{"compound": "CuAu-ordered InGaP2", "space_group": "P-4m2", "system": "-1% uniaxial strain along [001]", "method": "MACE-MPA-0 (machine-learned potential)", "cell volume per atom [Å³ per atom]": 23.7}
{"compound": "Ba3Y2S6", "space_group": "I4/mmm", "method": "r²SCAN+D3(BJ)", "cell volume per atom [Å³ per atom]": 30.0}
{"compound": "AlBAs2", "space_group": "P-4m2", "system": "-2% biaxial strain in the (100) plane", "method": "WC", "cell volume per atom [Å³ per atom]": 17.5}
{"compound": "wurtzite magnesium selenide", "method": "DFT-LDA", "cell volume per atom [Å³ per atom]": 25.4}
{"compound": "Sc6Bi2SbS3", "space_group": "C2/m, No. 12", "system": "ε_[010] = -0.8%, uniaxial", "method": "r²SCAN+D3(BJ)-ATM+SOC", "cell volume per atom [Å³ per atom]": 21.3}
{"compound": "Au4Ag", "space_group": "C2/m, No. 12", "method": "HSE06 hybrid DFT", "cell volume per atom [Å³ per atom]": 17.6}
{"compound": "pyrite-type palladium diarsenide", "method": "DFT (PBEsol)", "cell volume per atom [Å³ per atom]": 17.9, "lab value": "volume = 17.87 Å³/atom (diffraction)"}
{"compound": "Mg4TiAg", "space_group": "P4/mmm, No. 123", "method": "DFT (PBEsol)", "cell volume per atom [Å³ per atom]": 19.4}
{"compound": "lanthanum aluminate", "space_group": "Imma, No. 74", "method": "HSE06 hybrid DFT", "cell volume per atom [Å³ per atom]": 10.8, "lab value": "LaAlO3 (Pm-3m): volume = 11.08 Å³/atom (diffraction)"}
{"compound": "In5AlN6", "space_group": "Cmmm, No. 65", "method": "PET-OMat-S (machine-learned potential)", "cell volume per atom [Å³ per atom]": 12.4}
{"compound": "Ti4InC2As", "space_group": "P-6m2, No. 187", "method": "r²SCAN-L", "cell volume per atom [Å³ per atom]": 14.2}
{"compound": "RuNiSi2", "space_group": "P4mm, No. 99", "method": "BLYP", "cell volume per atom [Å³ per atom]": 13.3}
{"compound": "Hf6W3Pd2Au", "space_group": "Cmmm, No. 65", "method": "HSE06 hybrid DFT", "cell volume per atom [Å³ per atom]": 18.5}
{"compound": "rutile NbO2", "space_group": "P42/mnm", "method": "r2SCAN meta-GGA", "cell volume per atom [Å³ per atom]": 11.8, "lab value": "NbO2 (I41/a): volume = 11.72 Å³/atom (diffraction)"}
{"compound": "Fr2Ga2Bi2O", "space_group": "C2/m, No. 12", "method": "DFT (PBEsol)", "cell volume per atom [Å³ per atom]": 32.2}
{"compound": "YTiAg4", "space_group": "Cmmm, No. 65", "method": "PET-OMat-S (machine-learned potential)", "cell volume per atom [Å³ per atom]": 19.5}